Within PBEsol+DMFT, Y2CoRu3P4 [C222] is found to have a calculated band gap of 0.00 eV.
Within DD-r2SCANH, ordered Mg0.25Zn0.75S [P-43m] is found to have a calculated band gap of 4.13 eV. Experiment gives Mg0.25Zn0.75S (alloy, P63mc) a band gap of 3.95 eV (film, 300 K, optical transmission).
Sr2GeSe4 [Ama2] (-2.25% biaxial strain in the (001) plane, other dimensions held) was studied in r2SCANh, where its calculated band gap equals 2.65 eV. When unstrained Sr2GeSe4 (Ama2) is measured, the band gap is 2.0 eV (optical).
Ba2HfZrO6 [Fm-3m] (biaxial ε_∥ = -2%, (001) plane) was studied in BEEF-vdW, where its calculated band gap equals 3.43 eV.
Within HISS, CoNiF2Br2 [Pm] is found to have a calculated band gap of 4.25 eV.
CsSbTe2 [R-3m] was studied in HSE06, where its calculated band gap equals 1.10 eV.
Within GW (G₀W₀@r2SCAN), AlGa4N4P [Cm] is found to have a calculated band gap of 1.32 eV.
MgCd2Hg2Te5 [R3m] (+2% (0001) biaxial strain, out-of-plane dimension fixed) was studied in B3LYP (remark: doubtful: the k-mesh, or the interpolation on it, may be too coarse), where its calculated band gap equals 0.84 eV.
Within r2SCAN+rVV10, Cs2CuCl [Cmcm] (lattice parameters set to Cs2AgCl values) is found to have a calculated band gap of 0.00 eV.
copper germanium sulfide (Cu2GeS3) [P31m] was studied in HSE06, where its calculated band gap equals 0.00 eV. In experiments on Cu2GeS3 (Cc), the band gap is 1.65 eV (powder, 295 K, quantum-efficiency edge).
Ta2MnFeRu4 [I4/mmm] was studied in HSE12s, where its calculated band gap equals 0.00 eV.
Within PBEsol+DMFT, Zr3VN4 [Pmm2] is found to have a calculated band gap of 0.00 eV.
Within r2SCAN+D3(BJ)-ATM, RbCa2O6At [R-3] is found to have a calculated band gap of 1.80 eV.
Within LDA, InCoF6 [R-3] is found to have a calculated band gap of 0.00 eV.
TlNaTeBr4Cl2 [C2] was studied in LDA (remark: doubtful: it relaxed to a cell whose proportions differ from the given one's by over 8%), where its calculated band gap equals 1.69 eV.
Within B3PW91, CdAlAsSe [R3m] (-1% biaxial strain in the (0001) plane) is found to have a calculated band gap of 2.27 eV.
Within r2SCAN, CsAcF4 [P4/mmm] (uniaxial strain ∥ [001]: +1%) is found to have a calculated band gap of 6.67 eV.
Within HSE12s, argon (Ar) [P63/mmc] (at a pressure of 3 GPa) is found to have a calculated band gap of 10.98 eV. Experimentally, Ar (solid) at ambient pressure has a band gap of 14.2 eV (direct).
Within TM, ordered Mg0.5Zn0.5S [R3m] (biaxial ε_∥ = -1.5%, (0001) plane) is found to have a calculated band gap of 2.71 eV.
Within r2SCANh, Ag2HgGeS2Te2 [C2] (uniaxial strain ∥ [010]: -1.5%) is found to have a calculated band gap of 0.74 eV.
Within HSE06, CsKScInCl6 [R3] is found to have a calculated band gap of 3.85 eV.
Within PBEsol+D3(BJ), aluminum arsenide (AlAs) [P42/mnm] (uniaxial strain ∥ [110]: -1.2%) is found to have a calculated band gap of 1.27 eV. Experiment gives unstrained AlAs (cubic, F-43m) a band gap of 2.16 eV (indirect).
Cd2Hg4Se3S3 [P1] was studied in HSEsol, where its calculated band gap equals 0.59 eV.
C54 niobium disilicide was studied in HSE06, where its calculated band gap equals 0.00 eV. When NbSi2 (phase not stated) is measured, the band gap is 0 eV (metallic, no gap).